Simulation summary

* ZrHfS₃Te (P3m1), (0001) in-plane biaxial strain of +1%: r2SCAN+rVV10 strain normal to the (0001) plane -0.659 %
* Pd₃Zn (Pm3̄m), (001) in-plane biaxial strain of +0.75%: HSE06 (remark: without LO-TO splitting) top optical phonon 221 cm-1
* Si₃Ge (Fm3̄m): SCAN+rVV10 volume 15 Å³/atom
* MgGa₂S₃Se (P1): PBEsol (remark: without LO-TO splitting) top optical phonon 356 cm-1
* BaSrIn₂O₆ (Fm3̄m): HSE06 (remark: doubtful: the cell and its end members may not have kept one structure) energy of mixing from BaInO3 and SrInO3 in the Pm-3m structure 3.555 meV/atom
* Cs₂CaH₄ (I4/mmm): r2SCAN lattice constant a 4.591 Å, lattice constant c 15.52 Å, density 3.147 g/cm³, mean distance to the nearest neighbour 2.545 Å; vs lab value: a = 4.597, c = 15.528 Å (diffraction)
* CaTi₂S₅ (C2): HSE06 calculated band gap 0.9 eV
* CaNi₃Zn₂ (P6/mmm): r2SCAN energy of formation -0.2 eV/atom
* LuCoH₆ (R3̄m), (0001) in-plane biaxial strain of +0.75%: PBEsol calculated smallest direct gap 1.813 eV
* 1T-HfSe₂ (P3̄m1), at 6 GPa: PBEsol on HSE06 bands with spin–orbit coupling electron mobility at 300 K (mean over directions) 70.99 cm²/(V s), electron mobility at 300 K (in the basal plane) 83.10 cm²/(V s), electron mobility at 300 K (along c) 46.78 cm²/(V s), hole mobility at 300 K (mean over directions) 169.4 cm²/(V s), hole mobility at 300 K (in the basal plane) 110.7 cm²/(V s), hole mobility at 300 K (along c) 286.8 cm²/(V s); vs lab value: HfSe2 (P-3m1): electron mobility 1.589 cm²/(V s) (single crystal, Hall mobility, n-type, iodine-transported crystal, Hall effect)
* WO3 (P4/nmm): QSGW calculated band gap 2.4 eV; vs lab value: WO3 (monoclinic, P21/c): band gap 2.8 eV
* BaCaBiBr (R-3m): r2SCAN volume 40 Å³/atom
* AlPS₂TeSe (P1), 2:2 superlattice: PET-OMAD-S (machine-learned potential) volume 26 Å³/atom
* HfTi₂Cu₂NiAl₃ (Amm2): r2SCAN energy of formation -0.5 eV/atom
* InGaBP3 (Imm2): PET-MAD-S 1.6 (machine-learned potential) lowest optical phonon at the zone centre (negative if imaginary) 77.11 cm⁻¹, mean lattice thermal conductivity at 300 K 26.71 W/(m K), mean lattice thermal conductivity at 300 K with a single isotope of each element 27.35 W/(m K)
* ZrMo₃Ga₂C₂ (P3m1): PBEsol calculated band gap 0.0 eV
* SrNb₂O₆ (Pbam): MACE-MPA-0 (machine-learned potential) elastic Debye temperature 429.4 K
* Rh2AlSi2 (P-3m1), on the lattice of Ni2AlSi2: PBEsol density of states within about 0.2 eV of the Fermi level 0.198 states/eV per atom
* Zr₂AuB₂ (Cmmm), in the unit cell of Ti₂AuB₂: r2SCAN mean distance to the nearest neighbour 2.127 Å, mean distance from the Zr site to its 6 nearest neighbours 2.408 Å
* CoNi₃Ag₂ (P2/m), in the unit cell of CoNi₃Cu₂: PBEsol net moment 0.5 μB/atom
* NiSnGe (F-43m): r2SCAN volume 18 Å³/atom
* Cu2AlInSe4 (I-4): r2SCAN volume 23 Å³/atom
* La2Rh (R-3m): LDA (remark: doubtful: it relaxed to a cell whose proportions differ from the given one's by over 8%) energy of formation -0.5 eV/atom
* TaIr2Cu (I4/mmm), +0.8% biaxial strain in the (001) plane: OFR2 density of states within about 0.2 eV of the Fermi level 0.503 states/eV per atom, mean Fermi velocity 5.401 10⁵ m/s, energy relative to the unstrained cell 1.083 meV/atom, mean in-plane stress, positive in tension 1.698 GPa
* Mo₃S₃SeTe₂ (Cm): PBEsol mean electron mass 0.74 m_e
* SrLaAgSe3 (C2/m): r2SCAN lattice constant a 18.82 Å, lattice constant b 4.255 Å, lattice constant c 8.712 Å, density 5.607 g/cm³, mean distance to the nearest neighbour 2.892 Å, β of the conventional cell 104.1 °
* Hf₄PdPt₃Ge₄ (P4̄3m): AM05 energy of formation -0.9 eV/atom
* W₂Nb₂Si₇Ge (I4mm): PBEsol density of states within about 0.4 eV of the Fermi level 0.248 states/eV per atom, shear modulus (Hill average) 169.4 GPa, Young's modulus (Hill average) 397.5 GPa, elastic constant C11 442.2 GPa, elastic constant C12 38.81 GPa, elastic constant C13 101.4 GPa
* BeZn₄S₃Te₂ (R3m): r2SCAN+D3(BJ)-ATM mean electron mass 0.20 m_e
* TiNiPd₂ (P4/mmm): HSE06 (remark: without LO-TO splitting) top optical phonon 232 cm-1
* KLaZr₂O₆ (P4/mmm): HSE06 calculated smallest direct gap 4.832 eV
* ZrSn₂S₂Se₄ (P3m1), uniaxially strained by +2.4% along [0001], zero transverse strain: r2SCAN+D3(BJ) calculated band gap 0.8 eV